hybrid DFT (HSE06) predicts that a neutral Ti-on-Pt antisite defect (next to 2 Pt, 8 Si and 4 W) in TiWPt₂Si₄ (P4/mmm) (32-atom cell, from the pure elements) (remark: doubtful: it includes the strain energy of another functional's geometry) has a formation energy of 1.2 eV.
DFT (r2SCAN) gives an Y atom occupying a La lattice site (next to 1 Sn and 5 Te) in La₅SnTe₄ (I4/m) (1 in 15) a lattice constant a of 10.29 Å, a lattice constant c of 6.493 Å, a mean distance from the doped site to its 6 nearest neighbours of 3.160 Å and a change in volume per atom of -0.979 %.
TM predicts that RbBrF₆ (R-3m) has a hole mass (harmonic mean over directions) of 4.871 m_e.
DFT (PBEsol) gives TiGa₂(001) (I4₁/amd) (6.0 Å film) (remark: doubtful) a density of states within about 0.2 eV of the Fermi level of 0.473 states/eV per atom.
hybrid DFT (HSE06) gives a neutral N vacancy (site 2 of 3) in Al2B4N5As (R3) (48-atom cell, from the pure elements) a formation energy of 5.0 eV.
optB86b-vdW predicts that Sr₂CaO₃(10-10) (P-3m1) (12.3 Å film) has an electron affinity of 2.4 eV.
MS-PBEl gives a (110) film of BaZn (about 11 Å thick) a work function of 2.3 eV.
TASK predicts that TaS₂ (R-3m) has a density of states within about 0.4 eV of the Fermi level of 0.438 states/eV per atom.
As measured, bulk LiCl (Fm-3m) has a band gap of 9.4 eV. DFT (PBEsol) predicts that B3 LiCl(110) (7.7 Å film) has a calculated smallest direct gap of 5.893 eV.
rev-vdW-DF2 predicts that a Bi atom occupying a W lattice site in NbW₂MoS₈ (Imm2) (1 in 4) (remark: doubtful: it includes the strain energy of another functional's geometry) has a substitution energy of 6.3 eV.
DFT (r2SCAN) gives FrRbK₂Cl₄ (P2/m) a mean distance from Cl to its 6 nearest neighbours of 3.301 Å.
r²SCAN+SOC gives the (010) surface of ScBiS2 (C2/c) (7.3 Å film) an ionization potential of 4.6 eV.
PBEsol+D3 predicts that InAl₂Sb₃(100) (C2) (20.0 Å film) has an ionization potential of 4.6 eV.
PET-OMat-S (machine-learned potential) gives ordered SrPtSb₁.₅As₀.₅ (Amm2) an elastic Debye temperature of 176.5 K.
DFT (PBEsol) gives BaPtGa₂ (R-3m) (remark: without LO-TO splitting) a highest zone-center phonon of 187 cm-1.
Experimentally, bulk AgGaS2 (I-42d) has a band gap of 2.75 eV (298 K). DFT (r2SCAN) gives tetragonal AgGaS₂(110) (8.0 Å film) a calculated smallest direct gap of 2.205 eV.